Computed values

When Hf1 S4 V1 (C2/m, no. 12) (ferromagnetically ordered) is calculated with LDA, the magnetic moment is 0.11 μB/atom. When I1 P1 W1 (P6̄m2, no. 187) is calculated with r2SCAN+rVV10, the density of states within about 0.2 eV of the Fermi level is 0.552 states/eV per atom. When corundum-type dititanium trioxide is calculated with LDA (remark: doubtful: it includes the strain energy of another functional's geometry), the formation energy is -3.30 eV/atom. Experiment gives Ti2O3 (R-3c) a formation enthalpy of -3.1525 eV/atom (s-A (low-temperature), 298 K). When C1 La1 Lu1 O1 (R3m, no. 160) (uniaxial strain ε = +3% along [0001]) is calculated with GGA-PBE, the energy relative to the unstrained cell is 7.218 meV/atom and the uniaxial stress, positive in tension is 4.465 GPa. When Ga3AlP4 (Cm) (+3% biaxial strain in the (001) plane) is calculated with GGA-PBE, the longest distance from P to its first shell of neighbours is 2.434 Å and the strain normal to the (001) plane is -2.033 %. We ran PET-OMat-S (machine-learned potential) on Ag1 Cu1 O1 (Cmcm, no. 63) ((100) plane strained biaxially by +1.5%) and found that its energy relative to the unstrained cell is 1.047 meV/atom and its mean in-plane stress, positive in tension is 0.696 GPa. When a sheet of VSn3S8 (+0.75% biaxial strain in its plane) is calculated with GGA-PBEsol (remark: doubtful), the mean in-plane stress, positive in tension is 0.691 N/m. We ran r²SCAN on C5 Ge1 Si5 Sn1 (Cm, no. 8) ((001) plane strained biaxially by -1%) and found that its density of states within about 0.4 eV of the Fermi level is 0.134 states/eV per atom, its energy relative to the unstrained cell is 2.101 meV/atom and its mean in-plane stress, positive in tension is -2.030 GPa. When Ta2Nb4AsP5 (Imm2) is calculated with PET-MAD-S 1.6+D3(BJ) (machine-learned potential) (remark: without LO-TO splitting), the highest zone-center phonon is 370 cm-1. When SrHfZn6Ge3 (P-6) is calculated with PET-OMat-S (machine-learned potential), the bulk modulus is 70 GPa. We ran HSE06+D3(BJ)-ATM on pyrochlore Hg₂Nb₂O₇ and found that its calculated band gap is 2.09 eV. Experimentally, Hg2Nb2O7 (Fd-3m) has a band gap of 1.8 eV. We ran EAM (force field) on NiAl7 (Cmmm) (remark: without LO-TO splitting) and found that its highest zone-center phonon is 352 cm-1. When N8 Nb4 Ta3 Zr1 (P3m1, no. 156) (ε_biax = +1% in the (0001) plane, all other strains zero) is calculated with PET-MAD-S 1.6 (machine-learned potential), the energy relative to the unstrained cell is 4.193 meV/atom and the mean in-plane stress, positive in tension is 6.134 GPa. We ran PET-OMAD-S+D3(BJ) (machine-learned potential) on YSeH (P-6m2) (-1.2% uniaxial strain along [11-20]) and found that its volume is 15.3 Å³/atom. We ran GGA-PBEsol on As1 Ga2 In2 Sb3 (Pm, no. 6) ((100) plane strained biaxially by -3%) and found that its volume is 28.7 Å³/atom. When an ultrathin sheet of Se6 Sn1 Ta1 Ti1 (keeping the TiSnTaS₆ lattice) is calculated with LDA (remark: doubtful), the work function is 5.08 eV. We ran HSE on Cd4 Mg2 S7 Zn1 (R3̄m, no. 166) and found that its calculated smallest direct gap is 1.587 eV. We ran rev-vdW-DF2 on Mo1 S1 Se1 (P6₃mc, no. 186) ((0001) plane strained biaxially by +1.6%) and found that its lowest optical phonon at the zone centre (negative if imaginary) is 27.56 cm⁻¹. We ran RPBE on an ultrathin sheet of Bi3 Sb1 Te6 and found that its electron affinity is 4.32 eV. We ran r²SCAN on Pb3 Se7 Zr2 (I4/mmm, no. 139) (remark: doubtful: it includes the strain energy of another functional's geometry) and found that its formation energy is -0.85 eV/atom. When PtTeSe (P3m1) is calculated with PBE+D3(BJ), the formation energy is -0.38 eV/atom. When Ge2SiN4 (Cc) is calculated with HSE06@PBE, the calculated smallest direct gap is 4.251 eV. We ran GGA-PBE on Pb2 S1 Se1 (R3̄m, no. 166) and found that its volume is 28.5 Å³/atom. We ran HSE06@PBE on La3Y3TaNbO14 (P1) and found that its calculated band gap is 5.12 eV. We ran GGA-PBE on Ga1 In1 O6 Sc2 (R3, no. 146) and found that its elastic constant C13 is 108.9 GPa, its elastic constant C33 is 240.9 GPa, its elastic constant C44 is 67.81 GPa, its Poisson's ratio (Hill average) is 0.318, its longitudinal speed of sound in a polycrystal is 7.122 km/s and its transverse speed of sound in a polycrystal is 3.678 km/s. When Cd1 S2 Zn1 (P3m1, no. 156) (keeping the CdZnSe₂ lattice) is calculated with LDA, the calculated smallest direct gap is 0.902 eV. We ran PET-OMAD-S (machine-learned potential) on Hf1 Se4 Sn1 (I4₁/a, no. 88) and found that its formation energy is -0.71 eV/atom. When Cl6 Hf1 Ti1 (P312, no. 149) (at a pressure of 3 GPa) is calculated with LDA, the density of states within about 0.2 eV of the Fermi level is 0.710 states/eV per atom, the spin polarisation near the Fermi level is 84.53 % and the largest spin moment on one atom is 1.089 μB. We ran SevenNet-0 (machine-learned potential) on Nb2 O3 Se1 (P3m1, no. 156) (remark: doubtful: it includes the strain energy of another functional's geometry) and found that its formation energy is -1.82 eV/atom. We ran r²SCAN on SiSn (Fm-3m) (+1.5% biaxial strain in the (001) plane) and found that its calculated band gap is 0.00 eV. We ran GGA-PBEsol on Ir1 Si8 Ti7 (Pm, no. 6) and found that its volume is 14.3 Å³/atom. When LaCuOS (lanthanum copper oxysulfide) (P4/nmm, no. 129) is calculated with GGA-PBE, the lattice constant a is 3.996 Å, the lattice constant c is 8.556 Å, the density is 6.091 g/cm³, the mean distance to the nearest neighbour is 2.394 Å, the shortest distance from Cu to its first shell of neighbours is 2.422 Å and the longest distance from Cu to its first shell of neighbours is 2.422 Å. Measurements on it find a = 3.996, c = 8.517 Å (diffraction) and a density of 6.14 g/cm³ (measured density).